Computed values

Measurements on Si0.75Ge0.25 (diamond-type random alloy, Fd-3m) find a highest zone-centre phonon of 502 cm⁻¹ (film, 300 K, Raman scattering). According to PBEsol, GeSi3 in Pmn21 (+1.5% biaxial strain in the (001) plane) (remark: without LO-TO splitting) has a top optical phonon of 481 cm-1.

According to PBEsol, In2Ga3P5 in R3m (-2.25% biaxial strain in the (0001) plane, other dimensions held) has a mean electron mass of 0.10 m_e.

According to revPBE, cubic ordered Zr₀.₂₅Ti₀.₇₅N in Pm3̄m (uniaxial strain ε = +2% along [001]) has a volume of 10.6 Å³/atom.

According to LDA+U, CoBr2 in P-3m1 (spins ferromagnetic) (remark: doubtful: the run may have ended in a false, metastable or unconverged electronic or spin state) has a net moment of 0.75 μB/atom.

At the PBEsol level, orthorhombic RbCsSiBrI₅ in Imm2 shows a volume of 38.4 Å³/atom.

According to r2SCAN, Hf2Zr3CN4 in R-3m (+1% biaxial strain in the (0001) plane) has a theoretical band gap of 0.00 eV.

According to PBEsol, tetragonal ordered Zn₀.₅Mg₀.₅ in P4/mmm has a volume of 17.2 Å³/atom.

At the LDA level, SnSi7 in P-43m (-1% biaxial strain in the (001) plane) shows a volume of 21.1 Å³/atom.

Experiment gives unstrained Lu2Si2O7 (C2/m) an optical gap of 7.15 eV (10 K, exciton peak in synchrotron VUV luminescence excitation). According to HSE06@PBE, cubic lutetium disilicate (Lu₂Si₂O₇) in Fd3̄m (under uniaxial strain of +1% in the [110] direction, other dimensions fixed) has a theoretical band gap of 7.12 eV.

According to r2SCAN, CuCo3 in P-6m2 has a density of states within about 0.2 eV of the Fermi level of 0.850 states/eV per atom, a mean Fermi velocity of 3.253 10⁵ m/s, a spin polarisation near the Fermi level of -69.20 % and a largest spin moment on one atom of 1.850 μB.

At the r2SCAN level, monoclinic Y₃Na₃Se₅S in Cm (external pressure of 2 GPa) shows a static permittivity of 12.0.

At the PBEsol level, hexagonal Sn₂SbBr in P6̄m2 (same cell size and shape as Sn₂SbCl) (remark: doubtful: differences from other cells or methods may come from unequal k-meshes, smearings or other settings) shows a shear modulus (Hill average) of 13.18 GPa, a Young's modulus (Hill average) of 36.30 GPa, an elastic constant C11 of 57.86 GPa, an elastic constant C12 of 41.07 GPa, an elastic constant C13 of 47.57 GPa and an elastic constant C33 of 56.43 GPa.